DFT results

formula	symmetry	case	theory	remark	ionisation energy [eV]	lab value
wurtzite cadmium sulphide(101̄0) surface	No. 186	-	r2SCAN	-	6.20	CdS (P63mc): ionisation energy 7.26 eV (photoemission)
NdZnPO(0001) surface	No. 166	-	r2SCAN	4f levels left out	4.71	-
Ca₂LaGeN(110) surface	No. 123	-	r2SCAN	-	1.92	-
NdPS(001) surface	No. 62	-	r2SCAN+rVV10	4f levels left out	5.61	-
HgZn₂₆O₂₇(110) surface	No. 216	-	r2SCAN	-	6.08	-
CaZn₄Te₅(112̄0) surface	No. 156	-	r2SCAN+rVV10	-	5.30	-
Mg₃WO₆(011̄2) surface	No. 148	-	r2SCAN	-	6.25	-
hexagonal dysprosium indate(112̄0) surface	-	-	r2SCAN	4f levels left out	5.98	-
BaCd2V2O8	P-3	(10-11) surface	r2SCAN+U	-	6.78	-
manganese(II) orthosilicate(100) surface	No. 62	-	r2SCAN+U	-	4.52	-
MgCuAs(410) surface	No. 62	-	r2SCAN+rVV10	-	4.49	-
ordered Mg₀.₂Zn₀.₈Se(112̄0) surface	No. 156	-	r2SCAN	-	6.04	-